Computed values

Q: What does DFT (r2SCAN) give for Ti₂RuOs (Fm3̄m)?
A: The net magnetic moment is 0.00 μB/atom.

Q: What does DFT (r2SCAN) give for Mn₂Rh₂B (I4/mcm) (treated as non-magnetic)?
A: The density is 9.08 g/cm³, the cohesive energy is 4.24 eV/atom and the states at Fermi level is 1.569 per eV per atom.

Task: estimate the DFT (r2SCAN) result for ordered IrGe₀.₅Si₀.₅ (P2₁/m).
Answer: shear modulus 72 GPa and Young's modulus 193 GPa

Q: What does r2SCANh give for MgSnP2 (Cmmm)?
A: The net magnetic moment is 0.00 μB/atom.

Q: What does r2SCAN+rVV10 give for alpha-lithium orthoborate?
A: The bulk modulus is 83 GPa.

Q: What does r2SCAN+rVV10 give for ordered Mg₀.₈Cd₀.₂S (R3̄m)?
A: The density is 3.41 g/cm³, the energy above competing phases is 18 meV/atom and the cohesive energy is 3.90 eV/atom.

Task: estimate the DFT (r2SCAN) result for CdClF (P4/nmm).
Answer: volume 17.2 Å³/atom

Task: estimate the r2SCAN+rVV10 result for Cs4Ag2F13 (C2/m).
Answer: density 4.67 g/cm³, energy above competing phases 16 meV/atom and cohesive energy 3.05 eV/atom

Q: What does G₀W₀@r2SCAN give for AuScP₂Se₆ (P3̄1c) (start: r²SCAN)?
A: The least direct gap by G0W0 from r2SCAN is 2.15 eV and the excess of the least direct gap over the band gap by G0W0 from r2SCAN is 0.04 eV.

Task: estimate the DFT (r2SCAN) result for BiCdO₂F (P1̄).
Answer: theoretical least direct gap 3.02 eV

Q: What does r2SCAN+rVV10 give for KAs₂Te (P2₁/m)?
A: The formation energy is -0.52 eV/atom.

Q: What does DFT (PBE) give for TbVB₄ (Cmmm) (remark: 4f levels left out)?
A: The theoretical band gap is 0.00 eV.

Q: What does hybrid DFT (HSE06) give for PdIn₂S₄ (I4/m)?
A: The theoretical band gap is 2.96 eV.

Q: What does r2SCAN+U+rVV10 give for Sr2NiReO6 (I4/m)?
A: The volume is 12.1 Å³/atom.
Experiment gives it a volume of 12.17 Å³/atom (diffraction).

Task: estimate the DFT (r2SCAN) result for Cu₃Al₂ (P3̄m1).
Answer: density 5.82 g/cm³, energy above competing phases 79 meV/atom, cohesive energy 3.93 eV/atom and states at Fermi level 0.25 per eV per atom
Measurements on Cu3Al2 (δ) find a density of 6.25 g/cm³.

Task: estimate the DFT (PBE) result for TiVO₃ (Pnma).
Answer: largest atomic moment 0.70 μB, magnetisation 0.00 T, size of the spin polarisation at Fermi level 0.0 % and lead of parallel spins over the best other order -7 meV per magnetic atom